crystal & space group & case & functional & remark & result & expt. \\
\hline
Fe2TlSnO6 & R3 & silicon dopant on a tin site, substituted fraction x = 1/4 & r²SCAN & - & largest atomic spin magnetic moment 3.909 μB & - \\
K2NaCrF6(110) surface & Fm-3m & 5.8-Å-thick slab & r²SCAN & - & largest atomic spin magnetic moment 2.500 μB & - \\
HoSF & P4/nmm & (100) surface, 7.5 Å film & GGA-PBEsol & - & largest atomic spin magnetic moment 3.778 μB & - \\
BaEr2NiO5(100) surface & Immm & 3.7-Å-thick slab & r2SCAN+SOC & - & largest atomic spin magnetic moment 2.842 μB; maximum on-site orbital magnetic moment (absolute value) 1.037 μB & - \\
Sr3HfFe2O9 & P-3m1 & ruthenium dopant on an iron site, substituted fraction x = 1/6 & r2SCAN+rVV10 & doubtful: the cells may differ in a second way, such as a distortion that only some of them made, so their differences needn't come from the stated change & largest atomic spin magnetic moment 3.730 μB & - \\
NpOI & P4/nmm & isolated sheet, 1L nanosheet & rVV10+SOC & - & largest atomic spin magnetic moment 3.602 μB; maximum on-site orbital magnetic moment (absolute value) 2.892 μB & - \\
kagome-staircase Ni3V2O8 & - & - & PBEsol+SOC & - & largest atomic spin magnetic moment 1.488 μB; maximum on-site orbital magnetic moment (absolute value) 0.144 μB & ordered moment = 2.28 μB (single crystal, for Ni, 0.1 K, single-crystal neutron diffraction) \\
Ni2SiO4 spinel & - & - & BEEF-vdW & - & largest atomic spin magnetic moment 1.582 μB & Ni2SiO4 (Pnma): ordered moment = 2.08 μB (for Ni, the larger of two sites' moments, at 2 K, by neutron diffraction, on a powder) \\
NaLi2CrO4(100) surface & I-42m & 5.0-Å-thick slab & HISS & - & largest atomic spin magnetic moment 0.866 μB & - \\
HfCrRuAl & F-43m & - & LDA & doubtful: the moment doesn't fit the electron count, so bands are partly filled on this k-mesh & largest atomic spin magnetic moment 2.654 μB & - \\
Eu2H3Br & P-3m1 & - & GGA-PBEsol & - & largest atomic spin magnetic moment 6.621 μB & - \\
Fe2PtNiN & P4/mmm & - & HSEsol & - & largest atomic spin magnetic moment 3.231 μB & - \\